First-principles data

We ran r²SCAN on CoCuAuNi2 (P4mm) (+1.6% biaxial strain in the (001) plane) and found that its cell volume per atom is 12 Å^3/atom.
When ordered Ga0.5Al0.5Sb (Pmm2) is calculated with PET-OMAD-S (machine-learned potential), the cell volume per atom is 29 Å^3/atom.
We ran SOGGA on V2ReS3Se3 (Cm) (with the lattice vectors of Mo2ReS3Se3) and found that its density of states within about 0.2 eV of the Fermi energy is 0.322 states/eV per atom, its electron spin polarization in an energy window around EF is -28.86 % and its maximum local spin moment is 0.469 μ_B.
When In2Al3PAs4 (Imm2) ((001) biaxial strain, ε∥ = +3%, ε⊥ = 0) is calculated with GGA-PBEsol, the mean nearest-neighbor separation is 2.527 Å, the smallest first-neighbour distance of aluminum is 2.458 Å and the distance from Al to its farthest first-shell neighbor is 2.530 Å.
We ran GGA-PBEsol on Ga2Al4P5As (P3m1) (-3% biaxial strain parallel to (0001)) and found that its median photon energy of the optical transitions is 4.589 eV, its strain energy is 22.93 meV per atom and its mean in-plane normal stress in the tension-positive convention is -6.064 GPa.
We ran HSE06+D3 on C30H20 (P-1) (1 GPa) and found that its calculated lowest direct bandgap is 2.113 eV.
We ran r²SCAN on cubic Laves phase ScNi2 (uniaxial strain ∥ [001]: -2%) and found that its cell volume per atom is 13 Å^3/atom. Experiment gives unstrained ScNi2 (Fd-3m) a volume of 13.84 Å³/atom (diffraction).
When AlB4NP4 (R3m) is calculated with SCAN+rVV10, the density of states within about 0.2 eV of the Fermi energy is 0.138 states/eV per atom.
When Rb2KAg3Sb2 (R-3m) (+1% biaxial strain in the (10-10) plane) is calculated with evGW@r2SCAN, the calculated lowest direct bandgap is 2.170 eV.
When Ag2AlBSe4 (I-4) is calculated with PBE0, the calculated lowest direct bandgap is 3.095 eV.
We ran GGA-PBEsol on Y2ScAlN4 (C2/m) (+1% uniaxial strain along [010]) and found that its unit cell dimension a is 10.67 Å, its b-axis length is 3.269 Å, its c-axis lattice parameter is 5.637 Å, its volumetric mass density is 5.240 g cm⁻³, its mean nearest-neighbor separation is 2.251 Å and its smallest first-neighbour distance of yttrium is 2.347 Å.
We ran optB88-vdW on hexagonal La2O3 (P-3m1) (+1.5% shear strain between [1-100] and [0001]) and found that its calculated lowest direct bandgap is 3.947 eV. Experiment gives La2O3 (C-form, Ia-3) an optical gap of 5.6 eV (film, onset of strong absorption, UV absorption edge).
We ran r²SCAN on FeCo4Pd2Pt3 (Pmm2) (at 10 GPa) and found that its density of states within about 0.2 eV of the Fermi energy is 0.689 states/eV per atom, its electron spin polarization in an energy window around EF is -55.22 % and its maximum local spin moment is 3.176 μ_B.
We ran vdW-DF2 on ordered In0.5Al0.5Cl3 (C2) and found that its isotropic shear modulus μ (Hill approximation) is 9.21 GPa, its Young's modulus E in the Hill approximation is 23.92 GPa and its νH is 0.299.
We ran GGA-PBEsol on Ba2CuO2F (R-3m) (remark: without LO-TO splitting) and found that its highest Γ-point phonon frequency is 643 cm-1.
When Ti3Ir (Immm) is calculated with r²SCAN, the polycrystalline longitudinal sound velocity is 5.601 km/s, the transverse sound velocity vt of the polycrystalline aggregate is 3.056 km/s and the Debye temperature from elastic wave velocities is 406.3 K. In the lab, Ti3Ir (A15, Pm-3n) shows a Debye temperature of 238 K.